First-principles data

Formula & Symmetry & System & Method & Average volume per atom [Å³ per atom] & experimental value \\
\hline
ScPS4 & P-1 & -0.75% biaxial strain in the (001) plane & PET-OMAD-S+D3(BJ) (machine-learned potential) & 20 & - \\
PbSn4Se5 & R-3m & - & PET-MAD-S 1.6 (machine-learned potential) & 28 & - \\
Nb5Te4 & I4/m & +2% uniaxial deformation along [001] & DFT-r2SCAN & 22 & unstrained Nb5Te4 (I4/m): volume 21.63 Å³/atom (diffraction) \\
ZnInGaSe3Te & P1 & +2.4% uniaxial strain along [100] & PET-OMAD-S (machine-learned potential) & 27 & - \\
CF5NS2 & P-1 & external pressure of 4.5 GPa & HSE06+D3 & 12 & CF5NS2 (P-1) at ambient pressure: volume 15.72 Å³/atom (diffraction) \\
SrSnS3 & Pm-3m & - & DFT-HSE06 & 25 & - \\
Ca2CdAsSb & Cmc21 & - & PET-OMat-S (machine-learned potential) & 28 & - \\
D019 V3Sn & - & - & MACE-MPA-0 (machine-learned potential) & 15 & volume 15.99 Å³/atom (diffraction) \\
Nb2WSi3C6 & P3m1 & -1% uniaxial deformation along [1-100] & PET-OMAD-S (machine-learned potential) & 12 & - \\
Ba2HfO4 & I4/mmm & external pressure of 15 GPa & MACE-MPA-0+D3(BJ) (machine-learned potential) & 15 & - \\
chalcopyrite CdGeAs2 & - & - & DFT-r2SCAN & 25 & - \\
CaYSe2 & R-3m & - & DFT-PBEsol & 24 & - \\